Calculated properties

| formula | space group | system | experimental value | functional | conduction band minimum below the vacuum level [eV] |
|---|---|---|---|---|---|
| tetragonal aluminum tantalate (AlTaO4) | I4_1md | (110) slab, 9.2 Å thick | - | HSE06@PBE | 4.2 |
| rhombohedral aluminum oxide (Al2O3) | R3m | (11-20) slab, 9.0 Å thick | Al2O3 (amorphous): electron affinity = 3 eV | PBE+D3 | 3.3 |
| rhombohedral ordered Ga0.25Al0.75As(11-20) | R3m | 8.0 Å thick | - | LDA | 4.4 |
| monoclinic AlGaO3(010) | Cc | 5.6 Å thick | - | GGA-PBE | 3.8 |
| wurtzite gallium nitride(10-10) | - | 13.9 Å thick | electron affinity = 4.06 eV ((10-10) face, scanning tunnelling spectroscopy in vacuum) | HSE06@PBE | 3.9 |
| gadolinia (Gd2O3) | - | thin (0001)-oriented layer, ~12 Å thick | - | GGA-PBEsol | 2.9 |
| rhombohedral bismuth triiodide | R-3 | 2D sheet, thickness of 2 layers | - | HSE06@PBE | 3.7 |
| trigonal Al2GaPAs2(11-20) | P3m1 | 4.0 Å thick | - | r2SCAN+D3(BJ) | 3.7 |
| diamond cubic silicon(111) | Fd-3m | H-terminated 12.6 Å slab | - | LDA | 4.0 |
| vacancy-ordered double perovskite cesium hexabromostannate(111) | - | 18.7 Å thick | - | HSE06@PBE | 4.5 |
| B4 zinc oxide(10-10) | - | 8.5 Å thick | electron affinity = 4.6 eV ((10-10) face) | r²SCAN | 4.5 |
| trigonal ordered CdSe0.5Te0.5(11-20) | P3m1 | 4.5 Å thick | - | GGA-PBE | 3.6 |